DFT results

formula; symmetry; system; method; remark; result; experiment
HfSi2GeO8; Cmm2; -; DFT-LDA; -; calculated minimum direct energy gap 2.587 eV; -
CdGaAsSe; R3m; -; r2SCAN meta-GGA; -; mean atomic volume 25.5 Å3/atom; -
LaAuGa6; P4/mmm; -; HSE03; -; mean density of states in a window of roughly ±0.2 eV centred on EF 0.199 states/eV per atom; -
vacancy-ordered double perovskite Cs2TeCl6; #225; -; DFT (PBEsol); -; calculated energy band gap 2.58 eV; optical gap 2.51 eV (powder, optical absorption edge)
monoclinic CuCdAlS3; #8; biaxial ε∥ = -1%, (001) plane; MACE-MPA-0 (machine-learned potential); without LO-TO splitting; maximum zone-center phonon frequency (no LO-TO splitting) 435 cm-1; -
hexagonal Rb2AgAuSe2; #187; -; mBEEF; -; enthalpy of formation -0.79 eV per atom; -
Ni3In2Se2; R-3m; -1.5% biaxial strain in the (11-20) plane; HSE06 hybrid DFT; -; calculated energy band gap 0.00 eV; -
rhombohedral As4Se3; #166; 1.5 GPa; DFT-LDA; without LO-TO splitting; maximum zone-center phonon frequency (no LO-TO splitting) 264 cm-1; -
trigonal HfTi2S3Se3; #156; -; r2SCAN+D3(BJ); -; "theoretical density 5.184 g/cm^3; average nearest-neighbor distance 2.502 Å; unit-cell edge length a 3.556 Å; cell length c 17.77 Å; average Ti-site bond length (6 nearest neighbors) 2.501 Å"; -
monoclinic HfSnO4; #14; -; mBJ; -; calculated minimum direct energy gap 4.250 eV; -
CdNiSnSe4; I-4; on the lattice of CdZnSnSe4; r2SCAN meta-GGA; "doubtful: the run may have ended in a false, metastable or unconverged electronic or spin state; without LO-TO splitting"; maximum zone-center phonon frequency (no LO-TO splitting) 228 cm-1; -
tetragonal Al2GeSe; #122; biaxial ε∥ = +1%, (001) plane; DFT (PBEsol); -; "ΔE vs. the undeformed cell 1.290 meV per atom; average in-plane stress (tensile positive) 0.865 GPa"; -
rhombohedral SrCa3Ag6Ga2; #160; -; r2SCAN meta-GGA; without LO-TO splitting; maximum zone-center phonon frequency (no LO-TO splitting) 186 cm-1; -
rhombohedral CdHgSSe; #160; -; r2SCAN+SOC; -; mean atomic volume 27.3 Å3/atom; -
hexagonal RbScO2; #194; 3 GPa; DD-RSH-CAM; -; calculated minimum direct energy gap 7.261 eV; -
tetragonal Sc2HfVO; #123; -; PBEsol+DMFT; not the ground state; "maximum long-time d-shell magnetic moment in the paramagnetic phase 1.841 Bohr magnetons; maximum equal-time d-shell moment 2.611 Bohr magnetons; m*/m_band 2.616"; -
cubic AgPtSb; #216; -; HSE06 hybrid DFT; -; "mean density of states in a window of roughly ±0.2 eV centred on EF 0.387 states/eV per atom; mean Fermi speed 10.67 10⁵ m/s"; -
hexagonal PdZn3; #194; -; r2SCAN meta-GGA; -; "unit-cell edge length a 5.408 Å; cell length c 4.379 Å; theoretical density 9.058 g/cm^3; average nearest-neighbor distance 2.686 Å"; -
tetragonal Mn2GaGe; #107; -; DFT (PBEsol); -; "mean density of states in a window of roughly ±0.2 eV centred on EF 0.621 states/eV per atom; mean Fermi speed 1.985 10⁵ m/s; degree of spin polarisation around EF 4.70 %; VRH shear modulus G 105.4 GPa; E_Hill 260.9 GPa; elastic modulus C11 310.4 GPa"; -
orthorhombic Ca2Al2S5; #46; -; DFT (PBEsol); -; bulk modulus 66 GPa; -
orthorhombic Ga3AlN2P2; #38; -; PBEsol+D3; -; mean atomic volume 15.3 Å3/atom; -
orthorhombic Ca2Pt2Cd; #71; -; r2SCAN meta-GGA; -; "mean density of states in a window of roughly ±0.2 eV centred on EF 0.398 states/eV per atom; unscreened plasma energy averaged over polarisation directions 5.091 eV; product of resistivity and electron mean free path, averaged over directions 14.58 10⁻¹⁶ Ω m²"; -
monoclinic Mg4BiAsN6; #8; -; LAK; -; me* 0.32 mₑ; -
trigonal Ga5AlP3As3; #156; -; DFT (PBEsol); -; bulk modulus 77 GPa; -